{"compound": "Heusler Co₂FeSi", "method": "DFT (LDA)", "DOS within ~0.4 eV of EF [states/eV per atom]": 1.198, "degree of spin polarisation around EF [%]": -65.97, "largest single-site spin moment (m_max) [Bohr magnetons]": 2.552, "magnetocrystalline anisotropy per atom (positive favours an easy axis over an easy plane) [meV atom⁻¹]": 0.000, "MCA energy density (+ easy axis, − easy plane) [MJ/m³]": 0.000, "orbital magnetic moment of the most magnetic element [Bohr magnetons]": 0.066, "lab value": "ordered moment = 2.6 μB (L2_1 full Heusler, for Fe, 300 K, XMCD at L2)"}
{"compound": "Pd₈PtBa₃", "space_group": "R3̄m", "method": "DFT (r2SCAN)", "DOS within ~0.4 eV of EF [states/eV per atom]": 0.609}
{"compound": "rock-salt HgSe", "space_group": "Fm-3m", "method": "DFT-PBEsol", "DOS within ~0.4 eV of EF [states/eV per atom]": 0.456}
{"compound": "InAgCu₂", "space_group": "Pmmn", "method": "vdW-DF2", "DOS within ~0.4 eV of EF [states/eV per atom]": 0.279}
{"compound": "GaAlMn₂", "space_group": "P4/mmm", "method": "DFT-PBEsol", "DOS within ~0.4 eV of EF [states/eV per atom]": 0.567, "degree of spin polarisation around EF [%]": -35.33, "largest single-site spin moment (m_max) [Bohr magnetons]": 2.344, "magnetocrystalline anisotropy per atom (positive favours an easy axis over an easy plane) [meV atom⁻¹]": 0.153, "MCA energy density (+ easy axis, − easy plane) [MJ/m³]": 1.929, "orbital magnetic moment of the most magnetic element [Bohr magnetons]": 0.025}
{"compound": "Ir₃Cd₃Nb₂", "space_group": "R3̄m", "system": "superlattice period 1 + 1", "method": "vdW-DF-cx", "DOS within ~0.4 eV of EF [states/eV per atom]": 0.762}
{"compound": "HfIrNiSi3", "space_group": "R3m", "method": "OFR2", "DOS within ~0.4 eV of EF [states/eV per atom]": 0.293}
{"compound": "Ir₂NbTiSiGe", "space_group": "P3m1", "system": "superlattice period 1 + 1", "method": "MS-PBEl", "remark": "doubtful: the cells may differ in a second way, such as a distortion that only some of them made, so their differences needn't come from the stated change", "DOS within ~0.4 eV of EF [states/eV per atom]": 0.470}
{"compound": "AgYMg₂", "space_group": "F4̄3m", "method": "DFT (LDA)", "DOS within ~0.4 eV of EF [states/eV per atom]": 0.635}
{"compound": "GdScCu4", "space_group": "Pmma", "system": "1 + 1 superlattice", "method": "DFT (r2SCAN)", "DOS within ~0.4 eV of EF [states/eV per atom]": 0.644, "degree of spin polarisation around EF [%]": 3.86, "largest single-site spin moment (m_max) [Bohr magnetons]": 7.163}
{"compound": "Mn4Fe2Pb3Ge3", "space_group": "Pmmm", "system": "1 + 1 superlattice", "method": "hybrid DFT (HSE06)", "DOS within ~0.4 eV of EF [states/eV per atom]": 0.341, "degree of spin polarisation around EF [%]": 0.32, "largest single-site spin moment (m_max) [Bohr magnetons]": 3.588}
{"compound": "Rh3Ir", "space_group": "P63/mmc", "method": "TM", "DOS within ~0.4 eV of EF [states/eV per atom]": 1.540}
{"compound": "SmInTe2", "space_group": "R-3m", "method": "DFT (r2SCAN)", "DOS within ~0.4 eV of EF [states/eV per atom]": 0.889, "degree of spin polarisation around EF [%]": 52.34, "largest single-site spin moment (m_max) [Bohr magnetons]": 5.264}
{"compound": "TaSbRh₆", "space_group": "P4/mmm", "system": "superlattice period 1 + 1", "method": "HISS", "DOS within ~0.4 eV of EF [states/eV per atom]": 0.352}
{"compound": "HgGeSb₂", "space_group": "I4̄2d", "method": "TPSS", "DOS within ~0.4 eV of EF [states/eV per atom]": 0.117}
{"compound": "Pt₅IrW₂", "space_group": "Amm2", "method": "DFT (r2SCAN)", "DOS within ~0.4 eV of EF [states/eV per atom]": 0.629}
{"compound": "WC-type molybdenum phosphide", "method": "DFT-PBEsol", "DOS within ~0.4 eV of EF [states/eV per atom]": 0.402}
{"compound": "ZrTa3Sn2", "space_group": "Fmm2", "method": "DFT-PBEsol", "DOS within ~0.4 eV of EF [states/eV per atom]": 0.682}
{"compound": "GaInTa₂Hf₂", "space_group": "P2/c", "system": "superlattice period 2 + 2", "method": "DFT-PBEsol", "DOS within ~0.4 eV of EF [states/eV per atom]": 0.701}
{"compound": "InAlGa₂O₄", "space_group": "R3̄m", "system": "superlattice period 1 + 1", "method": "mBEEF", "DOS within ~0.4 eV of EF [states/eV per atom]": 0.072}
{"compound": "CoCrTi₂", "space_group": "P4/mmm", "method": "HSEsol", "DOS within ~0.4 eV of EF [states/eV per atom]": 0.624}
{"compound": "CuPdSe₄", "space_group": "P2/m", "method": "optB88-vdW", "DOS within ~0.4 eV of EF [states/eV per atom]": 0.445}
{"compound": "HfZrGe4", "space_group": "C2/m", "system": "2 + 2 superlattice", "method": "DFT-PBEsol", "DOS within ~0.4 eV of EF [states/eV per atom]": 0.296}
{"compound": "TaMoRu2Si2", "space_group": "Pmm2", "system": "1 + 1 superlattice", "method": "hybrid DFT (HSE06)", "DOS within ~0.4 eV of EF [states/eV per atom]": 0.369}